| Formula | Space group | System | Method | Result | measured |
|---|---|---|---|---|---|
| β-V$_2$O$_5$ | - | -1% biaxial strain in the (001) plane | HSE06+D3(BJ) | computed band gap 2.91 eV | unstrained V2O5 (Pmmn): optical gap 2.31 eV (powder, diffuse reflectance) |
| Fe3 Ni1 O6 | No. 65 | -3% uniaxial strain along [001] | PET-OMat-S (machine-learned potential) | energy relative to the unstrained structure 6.729 meV atom⁻¹; uniaxial stress (tension positive) -6.737 GPa | - |
| Ta2WGe2 | P4/mbm | -3% biaxial strain in the (001) plane | HSE06 | electronic DOS in a window of about ±0.2 eV centered on the Fermi energy 0.408 states/eV per atom | - |
| Ca2 Sb2 Sr2 Te1 | No. 139 | - | PET-OMAD-S (machine-learned potential) | lowest Γ-point phonon frequency excluding acoustic modes (imaginary reported as negative) -47.85 1/cm | - |